Within r²SCAN+rVV10, Ti2Ni3As4 (P63mc) is found to have an energy of formation of -0.55 eV per atom. a (001)-oriented Nb2Fe2Lu2Sr3As2N6S surface (Immm) was studied in r2SCAN, where its surface energy equals 0.49 J/m². Within r2SCAN, Fe2ZnGeN4 (Pc) is found to have a calculated least direct gap of 1.05 eV. Within r²SCAN+rVV10, harmonic, Sr3MgAs6O18I2 (P3) is found to have a lowest optical phonon at Γ (negative if imaginary) by r2SCAN of 28 cm⁻¹, a highest phonon at Γ without the LO shift by r2SCAN of 791 cm⁻¹, a lowest phonon among the waves that double the cell (negative if imaginary) by r2SCAN of 9 cm⁻¹, a most imaginary phonon (negative, or 0 if there is none) by r2SCAN of 0 cm⁻¹, a top of the phonon spectrum by r2SCAN of 793 cm⁻¹ and a mean phonon frequency by r2SCAN of 403 cm⁻¹. Sr3Nb2As4 (P-4m2) was studied in r2SCAN, where its density equals 5.37 g/cm³, its energy above competing phases equals 223 meV/atom, its cohesive energy equals 4.19 eV/atom and its states at Fermi level equals 0.60 per eV per atom. C2O4N4S3 (C2/c) was studied in HSE06+D3, where its volume equals 15.3 Å³ per atom. Experiment gives it a volume of 15.61 Å³/atom (293 K, diffraction). Within r²SCAN+rVV10, Cr2CoCuTe6 (R3m) is found to have an energy of formation of -0.27 eV per atom. Ba3B2 (Cmcm) was studied in r2SCAN, where its density equals 3.60 g/cm³, its cohesive energy equals 3.79 eV/atom and its states at Fermi level equals 0.65 per eV per atom. Within r2SCAN, VAlCa2O6 (I41/a) is found to have a density of 3.51 g/cm³, an energy above competing phases of 25 meV/atom and a cohesive energy of 6.08 eV/atom. Within r²SCAN+rVV10, Si2Se3 (P63/mmc) is found to have a volume of 20.8 Å³ per atom. Within r2SCAN, Os2Pb3O8 (P2) is found to have a shear modulus of 56 GPa and a Young's modulus of 142 GPa. VTiHf2As2 (P-4m2) was studied in r2SCAN, where its volume equals 16.7 Å³ per atom. MoMn4Fe3 (Fmmm) was studied in r2SCAN, where its density equals 7.78 g/cm³, its energy above competing phases equals 168 meV/atom, its cohesive energy equals 3.90 eV/atom and its states at Fermi level equals 0.91 per eV per atom. NiNa6O4 (Cmc21) was studied in r²SCAN+U (remark: the magnetic order is undecided), where its largest atomic moment equals 1.60 μB, its magnetisation equals 0.16 T and its lead of parallel spins over the best other order equals 0.0 meV per magnetic atom. Be4SiC3 (R-3m) was studied in r2SCAN, where its net moment equals 0.00 μB per atom. Within HSE06, MnZnO2 (P3m1) is found to have a calculated band gap of 1.66 eV. Within r²SCAN+rVV10, Al2TeS4 (P-1) is found to have an energy of formation of -0.84 eV per atom. Within r²SCAN+rVV10, K2SiF6 (Fm-3m) is found to have a net moment of 0.00 μB per atom. IrTh3O4H4 (P4/mmm) was studied in HSE06, where its calculated band gap equals 0.00 eV. Within PBEsol, a (103)-oriented Pb8Au2Pd6CoZr8 surface (P-42m) is found to have a surface energy of 1.44 J/m². MnO (P63/mmc) was studied in r²SCAN+U, where its net moment per magnetic atom with spins free to turn equals 0.00 μB. Within r²SCAN+U, RuCrMg2O6 (R3) is found to have a volume of 10.1 Å³ per atom. ordered Cs1.75Li1.25As7 (Fd-3m) was studied in HSE06, where its net moment equals 0.00 μB per atom. Within r2SCAN, LaAg5In2 (P1) is found to have an energy of formation of -0.25 eV per atom. Within r2SCAN, Zr4HfC4 (C2/m) is found to have a density of 7.55 g/cm³, an energy above competing phases of 6 meV/atom, a cohesive energy of 7.59 eV/atom and a states at Fermi level of 0.25 per eV per atom. Within r2SCAN, the (001) surface of PbZrS3 (Pnma) is found to have an ionization potential of 5.93 eV. Within HSE06, SrHgNb2O7 (Imma) is found to have a calculated band gap of 3.44 eV. Within r²SCAN+U, Ba2FeCrO5 (P-62m) is found to have an energy of formation of -2.54 eV per atom. CdKOF (P63mc) was studied in r²SCAN+rVV10, where its shear modulus equals 13 GPa and its Young's modulus equals 35 GPa. Within r²SCAN+U, NiLuO2 (C2/m) is found to have a calculated band gap of 1.87 eV. Within r2SCAN, CuHfF2 (P2) is found to have a calculated band gap of 0.00 eV. Within r²SCAN+U, Li2Zn6FeAlO14C2 (Pc) is found to have a volume of 10.9 Å³ per atom.